Simulation summary

Calculations on Ag2ZnGa (space group Cmmm) with LDA yield a density of states within about 0.2 eV of the Fermi level of 0.278 states/eV per atom and a mean Fermi velocity of 10.01 10⁵ m/s.
In the lab, SiO2 (P3221) shows a volume of 12.56 Å³/atom (diffraction). With r²SCAN, we obtain for SiO2 (space group Ama2) a volume of 15 Å³/atom.
Calculations on YHOSe (space group P21/m) (-1.5% (001) biaxial strain) with HSE06 yield a volume of 16 Å³/atom.
Calculations on PtRh (space group Pmmn) with PET-OMAD-S (machine-learned potential) yield a bulk modulus of 278 GPa.
Calculations on Pb2Sn2SSe3 (space group Pmm2) (-1.5% uniaxial strain along [010]) with r²SCAN yield a lattice constant a of 4.259 Å, a lattice constant b of 5.992 Å, a lattice constant c of 8.665 Å, a density of 6.914 g/cm³, a mean distance to the nearest neighbour of 2.914 Å and a shortest distance from Se to its first shell of neighbours of 2.922 Å.
With rSCAN, we obtain for Sc2PdAl6 (space group P-3m1) (remark: doubtful: it includes the strain energy of another functional's geometry) a formation energy of -0.5 eV/atom.
Calculations on MgYPt4 (space group F-43m) with PBEsol yield a lowest optical phonon at the zone centre (negative if imaginary) of 24.20 cm⁻¹.
With HSE06, we obtain for CdPb2As2 (space group R-3m) (remark: doubtful: it includes the strain energy of another functional's geometry) a formation energy of 0.0 eV/atom.
Experiment gives unstrained Al4C3 (R-3m) a band gap of 2.3 eV (single crystal, optical absorption). With r²SCAN, we obtain for rhombohedral tetraaluminium tricarbide (+1.5% (11-20) biaxial strain) a calculated band gap of 1.6 eV.
With PBEsol, we obtain for Fe3CuNi2Ge2 (space group Fmmm) a density of states within about 0.2 eV of the Fermi level of 0.673 states/eV per atom, a spin polarisation near the Fermi level of -43.99 %, a shear modulus (Hill average) of 74.87 GPa, a Young's modulus (Hill average) of 199.3 GPa, a largest spin moment on one atom of 2.094 μB and a Poisson's ratio (Hill average) of 0.331.
With WC, we obtain for Au3Ag2In (space group P-6m2) (shear strain of +1.5% between the [11-20] and [0001] directions) a density of states within about 0.2 eV of the Fermi level of 0.280 states/eV per atom, an energy relative to the unstrained cell of 0.368 meV/atom and a shear stress of 0.459 GPa.
Calculations on MgCdZn2S4 (space group I-42m) with r²SCAN (remark: without LO-TO splitting) yield a highest zone-center phonon frequency of 372 cm-1.
Calculations on MgCdB4C4 (space group P2/m) with SOGGA yield a mean electron effective mass of 0.53 m_e.
With r²SCAN, we obtain for Nb3W5 (space group Cmmm) a density of 15.02 g/cm³, a mean distance to the nearest neighbour of 2.772 Å, a lattice constant a of 6.427 Å, a lattice constant b of 9.077 Å, a lattice constant c of 4.541 Å and a mean distance from the Nb site to its 8 nearest neighbours of 2.783 Å.
With evGW0@r2SCAN, we obtain for KGeO2H (space group Cmcm) a calculated band gap of 7.0 eV.
With HSE06, we obtain for InGa2P3 (space group I-4m2) (+2.4% biaxial strain in the (001) plane, other dimensions held) a calculated band gap of 1.7 eV.
Calculations on Ba2SrCu3O6 (space group C2/m) (+2.4% biaxial strain in the (100) plane, other dimensions held) with PBEsol yield a lowest optical phonon at the zone centre (negative if imaginary) of 99.84 cm⁻¹.
Calculations on Na4BaAs2 (space group R-3m) with r²SCAN yield a mean lattice thermal conductivity at 300 K of 0.653 W/(m K), a lattice thermal conductivity across the c axis at 300 K of 0.719 W/(m K), a lattice thermal conductivity along the c axis at 300 K of 0.520 W/(m K) and a mean lattice thermal conductivity at 300 K with a single isotope of each element of 0.653 W/(m K).
With r²SCAN, we obtain for β-WB (space group Cmcm) (-0.5% uniaxial strain along [001]) a longest distance from W to its first shell of neighbours of 2.494 Å and a mean transverse strain of 0.153 %.
With r²SCAN, we obtain for BaMgTe2 (space group R-3m) a mean electron effective mass of 0.40 m_e.
With HSE06, we obtain for L12 Au3Ni (remark: without LO-TO splitting) a highest zone-center phonon frequency of 168 cm-1.
Calculations on Ti2VAlC2 (space group P63mc) with HSE06 yield a calculated band gap of 0.0 eV.
Calculations on GaAl3As3Sb (space group Pmm2) with r²SCAN yield a lowest optical phonon at the zone centre (negative if imaginary) of 66.19 cm⁻¹, a mean lattice thermal conductivity at 300 K of 36.52 W/(m K) and a mean lattice thermal conductivity at 300 K with a single isotope of each element of 37.16 W/(m K).
With PBEsol+DMFT, we obtain for ZrPdIn (space group Cmcm) a largest lasting moment of a d shell in the paramagnet of 0.024 μB, a largest instantaneous moment of a d shell of 0.760 μB and a mass enhancement of the quasiparticles of 1.009.